DFT results

At the PET-OMat-S+D3(BJ) (machine-learned potential) level, ZrMgN₂ in R3̄m shows an energy of formation of -1.6 eV/atom. At the r2SCAN+SOC level, Rh₃Hf in Pm3̄m shows a density of states within about 0.2 eV of the Fermi level of 0.821 states/eV per atom and a mean Fermi velocity of 4.529 10⁵ m/s. According to LDA (VWN), SnSbF in P6̄m2 (at p = 2 GPa) has a density of states within about 0.2 eV of the Fermi level of 0.468 states/eV per atom and a mean Fermi velocity of 7.067 10⁵ m/s. At the r2SCAN meta-GGA level, TiAgAl in P3m1 (remark: without LO-TO splitting) shows a top optical phonon of 297 cm-1. At the rev-vdW-DF2 level, Ge₄SSe₃ in P2₁ (uniaxial strain ε = +1.2% along [010]) shows an energy relative to the unstrained cell of 0.162 meV/atom and a uniaxial stress, positive in tension of 0.274 GPa. According to DFT (PBEsol), HfSi5N8 in I-4 has a calculated band gap of 3.3 eV. According to DFT (PBE), FeNi₃ in I4/mmm (uniaxial strain ε = +1.5% along [110]) has a mean transverse strain of -0.417 %. According to SevenNet-l3i5 (machine-learned potential), Ga₄P₃Sb in Amm2 has a volume of 23 Å³/atom. According to r2SCAN meta-GGA, Ga4As3P in P-43m has a calculated smallest direct gap of 1.262 eV. Experimentally, Ga4As3P (alloy, F-43m) has a band gap of 1.72 eV (film, photoluminescence). At the DFT (PBEsol) level, Ni₃NdC in Pm3̄m (at p = 1.5 GPa) shows a volume of 12 Å³/atom. According to PET-MAD-S 1.6 (machine-learned potential), beta-AlLiH₄ has a volume of 9 Å³/atom. As measured, AlLiH4 (P21/c) has a volume of 11.47 Å³/atom (diffraction). At the MACE-MPA-0 (machine-learned potential) level, LiYOTe in P3m1 shows an elastic constant C11 of 85.89 GPa, an elastic constant C12 of 67.06 GPa, an elastic constant C13 of 30.36 GPa, an elastic constant C33 of 113.2 GPa and an elastic constant C44 of -11.48 GPa.